HSE06 predicts that Ba₂TcO₄ (space group I4/mmm, no. 139) has a calculated Eg of 2.9 eV.
HSE06 predicts that CdTe₂ (space group Pa-3, no. 205) has a calculated minimum vertical gap between the valence and conduction bands of 1.30 eV and a calculated band gap with SOC of 0.98 eV. When CdTe2 (Pa-3) is measured, the band gap is 1.08 eV (film, indirect gap).